Simulation summary

We ran GGA-PBEsol on the (110) face of Mg3IrAu2 (space group P4/mmm, #123) (13.4 Å film) and found that its computed energy gap is 0.00 eV.
We ran HSE on the (110) surface of Ta2Nb5 (space group I4/mmm) (11.6 Å film) (remark: doubtful: it includes the strain energy of another functional's geometry) and found that its surface energy σ is 2.36 J/m².
When the (11-20) face of Ti2InN (space group R3m, #160) (7.6 Å film) is calculated with HISS, the computed energy gap is 0.00 eV. Experimentally, bulk Ti2InN (Cr2AlC type, P63/mmc) has a band gap of 0 eV (a metal, no gap).
We ran GGA-PBEsol on HfZrN2 (space group Pmmn, #59) and found that its lowest ω_opt(Γ) (< 0 if imaginary) is 140.1 cm-1.
When Ga substituting for In in InAl5As6 (space group C2) (1 in 4) is calculated with r²SCAN, the substitution energy E_sub is -0.14 eV.
We ran GGA-PBEsol on a neutral tungsten antisite on the tantalum site (14-fold site) in Ta2NbW4 (space group Cm, #8) (28-atom cell) and found that its electronic DOS in a window of about ±0.4 eV centered on the Fermi energy is 0.599 states/eV per atom.
When a sheet of FeTa2S6 (space group C2/m, #12) (1 layer) is calculated with r²SCAN, the computed energy gap is 0.00 eV.
When Zr3CrO (space group Cmcm, #63) is calculated with r²SCAN, the Debye temperature from elastic constants is 433.9 K.
When the (100) face of ScCoC2 (space group P4/nmm, #129) (15.0 Å film) is calculated with DFT-LDA, the electronic DOS in a window of about ±0.2 eV centered on the Fermi energy is 0.261 states/eV per atom.
We ran PET-OMat-S (machine-learned potential) on AgCu3In (space group P-1, #2) (remark: without LO-TO splitting) and found that its ω_max(Γ) is 263 cm-1.
We ran HSE on a neutral silicon-site vacancy in SnGeSi2O8 (space group P-4, #81) (48-atom cell) (remark: doubtful) and found that its computed largest gap near E_F is 2.290 eV.
We ran r²SCAN on a neutral vanadium antisite on the tungsten site in VWCr2 (space group P4/mmm, #123) (32-atom cell, from the pure elements) and found that its energy of formation is -0.14 eV.
When Te substituting for In in wurtzite InP (space group P63mc) (1 in 24) is calculated with evGW0@r2SCAN, the computed largest gap near E_F is 0.732 eV and the computed E_gap (HOMO-LUMO) is 0.732 eV. As measured, InP (P63mc) has a band gap of 1.42 eV (nanostructure, 300 K, photoluminescence).
When a selenium substitutional on bismuth in Sr2ZnNBi (space group P21/m, #11) (1 in 6) is calculated with HSE, the computed largest gap near E_F is 0.537 eV and the computed E_gap (HOMO-LUMO) is 0.000 eV.
When HgZnSeTe (space group Pmn21, #31) is calculated with GGA-PBEsol, the computed energy gap is 0.00 eV.
We ran r²SCAN on a chlorine substitutional on oxygen (3-fold site) in divanadium pentoxide (space group C2/m, #12) (1 in 20) and found that its lattice parameter a is 11.41 Å, its cell length b is 3.639 Å, its c-axis lattice parameter is 4.553 Å, its average bond length at the dopant site (3 nearest neighbors) is 2.427 Å and its per-atom volume change ΔV/V_0 is 5.887 %.
When an yttrium substitutional on zirconium in zirconium titanate (space group P2/c, #13) (1 in 4) is calculated with r²SCAN, the lattice parameter a is 4.933 Å, the cell length b is 5.215 Å, the c-axis lattice parameter is 5.118 Å, the average bond length at the dopant site (8 nearest neighbors) is 2.334 Å and the per-atom volume change ΔV/V_0 is 2.453 %.
When a zirconium substitutional on hafnium (14-fold site) in Hf4O (space group C2/c, #15) (1 in 24) is calculated with PET-MAD-S 1.6 (machine-learned potential), the substitution energy E_sub is -0.11 eV.
When the (010) face of Hg3S2Se (space group Cc, #9) (12.7 Å film) is calculated with HISS, the computed energy gap is 1.41 eV.
We ran rMS-RPBEl on an iridium substitutional on calcium in K2NiF4-type calcium orthosilicate (space group I4/mmm, #139) (1 in 10) and found that its computed largest gap near E_F is 1.464 eV and its computed E_gap (HOMO-LUMO) is 1.464 eV.
When Rb2NiBr4Cl2 (space group I4/mmm, #139) is calculated with MACE-MPA-0 (machine-learned potential), the lowest ω_opt(Γ) (< 0 if imaginary) is 35.72 cm-1.
We ran TM on a vanadium substitutional on silicon in β-YPS (space group C2/m, #12) (1 in 6) and found that its computed E_gap (HOMO-LUMO) is 0.578 eV.
We ran HISS on a neutral scandium antisite on the tin site in Sc6Sn2O (space group P-3m1, #164) (27-atom cell) and found that its electronic DOS in a window of about ±0.4 eV centered on the Fermi energy is 0.705 states/eV per atom.
When Y5Sc4Rh4 (space group I4/m) is calculated with PET-MAD-S 1.6 (machine-learned potential), the bulk modulus K is 70 GPa.
We ran GGA-PBEsol on the (010) face of copper germanium sulphide (space group Imm2, #44) (5.5 Å film) and found that its surface energy σ is 0.43 J/m².
When a neutral O vacancy (next to 3 Al and 1 Zn) in Zn2InAl3O8 (space group R-3m) (28-atom cell) is calculated with DFT-LDA, the computed largest gap near E_F is 1.290 eV and the computed E_gap (HOMO-LUMO) is 1.290 eV.
We ran GGA-PBEsol on the (010) surface of DyTaO4 (space group P2/c) (5.4 Å film) (remark: not the ground state) and found that its net spin moment is 0.83 μB/atom.
We ran PET-OMAD-S (machine-learned potential) on ScTi2NbC4 (space group Imma, #74) and found that its Voigt–Reuss–Hill shear modulus is 158.0 GPa, its modulus of elasticity (Hill average) is 386.7 GPa, its maximum zone-centre vibrational frequency of the computational cell is 736.6 cm-1, its ν_H is 0.224, its v_L (polycrystal) is 9.016 km/s and its speed of sound (shear waves, polycrystal) is 5.377 km/s.
We ran GGA-PBEsol on the (311) surface of Pd3Cu (space group Pm-3m) (11.5 Å film) and found that its work function φ is 4.98 eV.
When Ta substituting for Ca in CaPd2Sb (space group Pnma) (1 in 8) is calculated with r2SCAN+SOC (remark: doubtful: it includes the strain energy of another functional's geometry), the substitution energy E_sub is 3.12 eV.
We ran GGA-PBEsol on Sr2NiBiO6 (space group I4/mmm, #139) and found that its electronic DOS in a window of about ±0.4 eV centered on the Fermi energy is 0.423 states/eV per atom.
When V2AgO6 (space group P-1, #2) is calculated with PBEsol+U, the computed energy gap is 0.16 eV.